Formula; Space group; Case; Functional; Remark; Cell volume per atom [Å³/atom]; experimental value
monoclinic FeZrLuGe2; C2/m; -; DFT-r2SCAN; -; 17.5; -
tetragonal V5Te4; I4/m; pressurized to 1.5 GPa; DFT-PBEsol; -; 19.3; -
K2CuAuBr6; I4/mmm; -; DFT-r2SCAN; -; 30.7; -
rhombohedral NiGeO3; R32; R32 ordered phase, 88% dissimilar pairs; DFT-HSE06; not the ground state; 9.4; -
cubic RhRb3H6; Fm-3m; -; DFT-HSE06; -; 16.6; -
hexagonal TiS (titanium monosulphide); P-6m2; pressurized to 4 GPa; DFT (LDA); -; 13.7; TiS (R-3m) at ambient pressure: volume = 14.86 Å³/atom (diffraction)
fluorite-type titanium(II) hydride; -; uniaxial [110] strain of -1%; LAK; -; 7.3; unstrained TiH2 (Fm-3m): volume = 7.25 Å³/atom (diffraction)
hexagonal ordered Ba0.5Sr0.5O; P-6m2; -; AM05; -; 18.5; -
tetragonal Hg4PbS5; I4/mmm; pressurized to 1 GPa; DFT-PBEsol; -; 21.1; -
TaSn3SSe7; P3m1; -; r²SCAN+D3(BJ); -; 24.8; -
monoclinic Zn2HgMgTeSe3; Cm; -1.5% (001) biaxial strain; DFT-r2SCAN; -; 26.3; -
VMoFe; P4/nmm; -; MACE-MPA-0 (machine-learned potential); -; 13.7; -
Ga2O3; Pnma; -; PET-MAD-S 1.6 (machine-learned potential); -; 11.5; Ga2O3 (C2/m): volume = 10.44 Å³/atom (273 K, diffraction)
Cu2CoI4; Fmm2; +1.5% biaxial strain in the (001) plane; MACE-MPA-0 (machine-learned potential); -; 32.2; -
rhombohedral Mg3Be2Se2Te3; R3m; -1% (0001) biaxial strain; DFT-PBEsol; -; 25.6; -
rhombohedral Ga4IrRu3; R-3m; -; DFT-PBEsol; -; 13.5; -
trigonal InVNbC; P-3m1; -; DFT-PBEsol; -; 14.3; -
Pd2Si; P-62m; +2% biaxial strain in the (10-10) plane; DFT-HSE06; -; 14.2; unstrained Pd2Si (P-62m): volume = 13.94 Å³/atom (diffraction)
BiTlSeTe; P-6m2; -; r²SCAN+rVV10; -; 32.2; -
tetragonal CClAs; I4mm; -; r²SCAN+D3(BJ); -; 33.6; -
cubic ordered Mg0.25Zn0.75S; P-43m; -; PET-MAD-S 1.6+D3(BJ) (machine-learned potential); -; 20.0; -
triclinic SnInCuTeSe3; P1; uniaxial [010] strain of +1.2%; DFT-PBEsol; -; 27.2; -
TiNi5As; P4/mmm; -; DFT-r2SCAN; -; 12.3; -
C4H4GaI3N2; P-1; at 2 GPa; DFT (LDA); -; 16.0; C4H4GaI3N2 (P-1) at ambient pressure: volume = 19.56 Å³/atom (123 K, diffraction)
KFeO6Cl; P312; at 5 GPa; DFT-HSE06; -; 11.8; -
trigonal ZrWS2Se2; P3m1; -; rev-vdW-DF2; -; 21.4; -
trigonal Zn5HgTe6; P3m1; -; DFT-PBEsol; -; 29.0; -
monoclinic Ni4Fe3Hf2; C2/m; -; DFT-PBEsol; -; 12.3; -
orthorhombic SbAl4PAs4; Imm2; pressurized to 8 GPa; DFT-r2SCAN; -; 22.0; -
open-framework elemental silicon (Si24); Cmcm; uniaxial [001] strain of +1.6%; modified Tersoff (force field); doubtful: it relaxed to a cell whose proportions differ from the given one's by over 8%; 22.1; unstrained Si (Fd-3m): volume = 20.02 Å³/atom (300 K, diffraction)
cubic MnMo2Hf; F-43m; -; PET-OMat-S (machine-learned potential); -; 15.6; -
NaMnSi2O6; C2/c; no spin; DFT-PBEsol; -; 10.1; NaMnSi2O6 (C2/c): volume = 10.60 Å³/atom (diffraction)